DFT results

We ran LDA on the (001) surface of Ru (Fm-3m) (7.5 Å film) and found that its average nearest-neighbor distance ⟨dNN⟩ is 2.538 angstrom, its film thickness (nucleus to nucleus) is 5.412 angstrom and its smallest interatomic separation is 2.538 angstrom.
When In₂Ga₃AlSb₆ (Pm) is calculated with SevenNet-0 (machine-learned potential), the B0 is 39 GPa.
We ran PBE on Sc₂GaAlN₄ (I4̄) and found that its theoretical widest band gap in the vicinity of the Fermi level is 2.812 eV and its theoretical HOMO-LUMO gap is 2.812 eV.
We ran HSE06@PBE on a (100) film of PdPtS2 (about 9 Å thick ({101} on the underlying tetragonal axes)) and found that its electron affinity is 5.24 eV.
When Zn substituting for In (site 2 of 3) in InAlN2 (P3m1) (16.7% Zn) is calculated with PBEsol, the length of lattice vector a is 3.289 angstrom, the c-axis length is 16.08 angstrom, the average nearest-neighbor distance at the 4-coordinate dopant site is 2.011 angstrom and the relative change in mean atomic volume is -2.756 %.
When Ag_Zn (site 1 of 2) in Zn₂HfSnO₆ (R3) (25% Ag) is calculated with PBE, the length of lattice vector a is 5.382 angstrom, the c-axis length is 14.48 angstrom, the average nearest-neighbor distance at the 3-coordinate dopant site is 2.224 angstrom and the relative change in mean atomic volume is 2.422 %.
When a (100)-oriented TiTaSi₂ surface (Immm) (7.1 Å film) is calculated with WC (remark: doubtful), the density of states within about 0.2 eV of the Fermi energy is 0.681 states/eV per atom.
When Va_Ti× (site 2 of 2) in Ti₃MoSi₈ (C222) (36-atom cell, from the pure elements) is calculated with PBE (remark: doubtful: it includes the strain energy of another functional's geometry), the defect formation energy is 3.64 eV.
When a thin film exposing the (001) face of WMo₂ (about 13 Å thick ({110} on the underlying cubic axes), with Ru for the outermost Mo) is calculated with LDA, the theoretical band gap is 0.00 eV.
When Hf₂Nb₃ (Fmmm) is calculated with PBE, the length of lattice vector a is 3.384 angstrom, the lattice constant b is 4.932 angstrom, the c-axis length is 23.58 angstrom, the D_calc is 10.73 g/cm³, the average nearest-neighbor distance ⟨dNN⟩ is 2.835 angstrom and the smallest interatomic separation is 2.706 angstrom.
When Va_O× (site 4 of 4) in HfSn₃O₈ (Pmmm) (24-atom cell) is calculated with PBE, the average outward breathing displacement of the defect's nearest neighbours is -0.046 angstrom and the largest host-atom relaxation distance is 0.054 angstrom.
We ran PBE on ferroelectric lithium niobate (R3c) and found that its mean atomic volume is 10.9 Å3/atom. When it is measured, the volume is 10.62 Å³/atom (293 K, diffraction).
We ran PET-MAD-S 1.6 (machine-learned potential) on Cl_S (next to 3 Nb) in NbMoSSe₃ (P3m1) (1 in 6) (remark: doubtful: it includes the strain energy of another functional's geometry) and found that its substitution energy is -0.73 eV.
When BaNiS2 (P4/nmm) is calculated with PBEsol, the formation enthalpy is -1.29 eV per atom.
We ran r²SCAN+rVV10 on Pd₂BiSb (P6̄m2) (remark: doubtful: it includes the strain energy of another functional's geometry) and found that its formation enthalpy is -0.35 eV per atom.
We ran PBE0 on In₂Ga₂SbP₃ (Cmm2) and found that its theoretical band gap is 1.50 eV.